Calculated properties

crystal, space group, case, functional, remark, average volume per atom [Å^3/atom], measured
chalcopyrite-type ZnGeP₂, -, biaxially strained by -0.5% in the (110) plane, PBEsol, -, 19.6, unstrained ZnGeP2 (I-42d): volume 20.05 Å³/atom (diffraction)
gamma′-Co₃Ta, -, biaxially strained by +0.75% in the (001) plane, SCAN, -, 11.6, unstrained Co3Ta (Pm-3m): volume 12.36 Å³/atom (diffraction)
Cu₄ScMg, No. 216, -1% uniaxial deformation along [111], LDA, -, 13.7, -
InAl₃Ag₄Mg₂Sr₂, No. 8, -, PBEsol, -, 22.4, -
L12 Pd₃Ti, No. 221, biaxially strained by +1.5% in the (111) plane, HSE06, -, 15.0, unstrained Pd3Ti (Pm-3m): volume 13.94 Å³/atom (diffraction)
SnHgAg₂S₄, No. 121, -, PBEsol, -, 23.9, -
GaYNa₂S₄, No. 82, -, PET-OMAD-S (machine-learned potential), doubtful: it relaxed to a cell whose proportions differ from the given one's by over 8%, 25.3, -
ordered Sn₀.₁₂₅Si₀.₈₇₅, No. 25, pressurized to 1 GPa, GFN1-xTB (tight binding), -, 22.7, -
SrSc2In3, P4/mmm, -, r²SCAN, -, 25.6, -
Ni₂TaSi₂, No. 139, -, HISS, -, 12.4, -
ordered In₀.₅Ga₀.₅S, No. 160, -1% uniaxial deformation along [0001], r²SCAN+D3(BJ), -, 23.7, -
InLu₂La, No. 123, -, PBEsol, -, 27.6, -